DFT results

We ran DFT (r2SCAN) on La2Co15Ni2 (R-3m) and found that its largest atomic magnetic moment is 1.92 μB, its magnetization is 1.21 T and its unsigned degree of spin polarisation at E$_{F}$ is 66 %.
We ran DFT (r2SCAN) on SrLaCuFeO$_{5}$ (Pmmm) and found that its mean atomic volume is 12.7 Å³/atom.
We ran DFT (r2SCAN) on ZrN (P63/mmc) (no spin) and found that its crystallographic density D$_{x}$ is 7.12 g/cm^3, its crystal binding energy relative to isolated atoms is 7.05 eV per atom and its electronic DOS g(E$_{F}$) is 0.20 per eV per atom. In experiments on ZrN (NaCl type, Fm-3m), the cohesive energy is 7.48 eV per atom. In experiments on ZrN (fcc, Fm-3m), the density is 7.32 g/cm³.
When RuSiS (Pmn2$_{1}$) is calculated with DFT (r2SCAN), the ΔH$_{f}$ is -0.55 eV per atom.
We ran DFT (PBE) on WMo$_{2}$B$_{3}$ (Cmcm) and found that its ΔH$_{f}$ is -0.46 eV per atom.
When K$_{4}$TeI$_{2}$ (P4$_{1}$22) (compare: mixture) is calculated with PBEsol against the same mixture, the energy above the competing phase assemblage at the GGA-PBEsol level is 80 meV atom⁻¹.
We ran DFT (r2SCAN) on Sr$_{3}$Ni$_{2}$O$_{5}$F$_{2}$ (I4/mmm) and found that its mean atomic volume is 13.1 Å³/atom.
We ran r2SCAN+rVV10 on BaHgSi (P63/mmc) and found that its crystallographic density D$_{x}$ is 7.02 g/cm^3, its energy relative to competing phases is 26 meV atom⁻¹, its crystal binding energy relative to isolated atoms is 3.11 eV per atom and its electronic DOS g(E$_{F}$) is 0.18 per eV per atom.
When CsTl$_{4}$I$_{5}$ (P4/mmm) is calculated with DFT (r2SCAN), the electronic part of the relative permittivity at the r²SCAN level is 5.55.
We ran DFT (r2SCAN) on Cd$_{3}$MnSe$_{4}$ (P$\bar{4}$3m) and found that its ΔH$_{f}$ is -0.80 eV per atom.
When Cu$_{6}$B$_{24}$S$_{13}$ (F23) is calculated with r2SCANh, the computed VBM–CBM gap is 2.43 eV.
We ran r2SCANh on VI3 (P-1) and found that its E$_{g}$ (r2SCANh) is 1.33 eV and its offset of the lowest direct bandgap above the fundamental bandgap with the r2SCANh hybrid functional is 0.02 eV. When VI3 (phase not stated) is measured, the band gap is 0.7 eV (bulk).
When CsReF$_{6}$ (P$\bar{1}$) is calculated with hybrid DFT (HSE06), the computed E$_{g}$ (direct) is 1.99 eV.
When BN (R3m) is calculated with DFT (r2SCAN), the static ε$_{r}$ is 6.9. As measured, BN (phase not stated) has a static permittivity of 7.1.
When NiMnO$_{3}$ (P6$_{3}$22) is calculated with DFT (r2SCAN), the largest atomic magnetic moment is 2.51 μB, the magnetization is 0.24 T and the min(E$_{non}$-FM) − E$_{FM}$ is -118 meV per magnetic atom. As measured, NiMnO3 (R-3) has an ordered moment of 2.2 μB (for Mn, neutron diffraction). As measured, NiMnO3 (ilmenite, R-3) has a saturation magnetisation of 0.126 T (298 K).
When HfMo2B6 (P6/mmm) is calculated with DFT (PBE), the net spin moment is 0.00 Bohr magnetons per atom.
We ran r2SCAN+rVV10, at 300 K with vibrations on KBe$_{2}$(BO$_{3}$)F$_{2}$ (R32) and found that its V(300 K) from r2SCAN with phonon contributions is 11.55 Å³/atom. Experimentally, KBe2(BO3)F2 (R32) has a volume of 11.78 Å³/atom (diffraction).
When CuMnF4 (C2/m) is calculated with r2SCAN+U, the crystallographic density D$_{x}$ is 4.38 g/cm^3.
When YFe$_{2}$H$_{3}$ (R$\bar{3}$m) is calculated with DFT (r2SCAN), the ΔH$_{f}$ is -0.22 eV per atom.
When DyScS3 (R32) is calculated with r2SCAN+rVV10, the crystallographic density D$_{x}$ is 4.38 g/cm^3 and the energy relative to competing phases is 57 meV atom⁻¹.
We ran r2SCAN+U+rVV10 on CrO$_{3}$ (P$\bar{1}$) and found that its net spin moment is 0.00 Bohr magnetons per atom.
We ran DFT (PBE) on TiTa$_{3}$O$_{6}$ (R$\bar{3}$) and found that its ΔH$_{f}$ is -2.55 eV per atom.
We ran r2SCAN+U+rVV10 fit to orders, mean field on Rb2MnCl5 (P4/mmm) (transition: Néel) and found that its mean-field Néel temperature T_N from energy mapping is 213 K.
We ran DFT (r2SCAN) on RuPdGa$_{2}$ (Fm$\bar{3}$m) and found that its shear modulus of elasticity is 64 GPa and its modulus of elasticity is 173 GPa.
When CsCaZnCl5 (P-1) is calculated with r2SCAN+rVV10, the net spin moment is 0.00 Bohr magnetons per atom.
When CsRbAgF$_{6}$ (Cm) is calculated with DFT (r2SCAN), the F$_{2}$ release energy is 1.43 eV per molecule and the first-stage gravimetric F$_{2}$ release capacity is 2.9 %.
We ran r2SCAN+U+rVV10 on ZnFeScO$_{4}$ (R3m) and found that its largest atomic magnetic moment is 3.79 μB, its magnetization is 0.00 T and its min(E$_{non}$-FM) − E$_{FM}$ is -227 meV per magnetic atom.
When CaNiGa$_{2}$ (Cmcm) is calculated with DFT (PBE), the crystallographic density D$_{x}$ is 5.37 g/cm^3, the energy relative to competing phases is -7 meV atom⁻¹, the crystal binding energy relative to isolated atoms is 3.48 eV per atom and the electronic DOS g(E$_{F}$) is 0.49 per eV per atom.
We ran DFT (r2SCAN) on Cu$_{3}$Mn$_{2}$O$_{4}$F$_{2}$ (C2/m) and found that its mean atomic volume is 11.4 Å³/atom.
We ran DFT (r2SCAN) on KCuTiSe$_{3}$ (Cmc2$_{1}$) and found that its mean atomic volume is 23.7 Å³/atom.
When RbSbTe$_{2}$ (R$\bar{3}$m) is calculated with r2SCAN+rVV10, the ΔH$_{f}$ is -0.61 eV per atom.
We ran hybrid DFT (HSE06) on Cs$_{4}$BiMgCl$_{3}$ (P4/nmm) and found that its computed VBM–CBM gap is 1.15 eV.